DFT results

Compound  Space group  Theory  Result  observed
half-Heusler ThNiSn  -  r2SCAN meta-GGA  volume 24 Å³ per atom  volume = 23.35 Å³/atom (diffraction)
NaRhGeO4  P4_122  r2SCAN meta-GGA  density 5.53 g/cm³; energy above competing phases -4 meV/atom; cohesive energy 4.69 eV/atom  -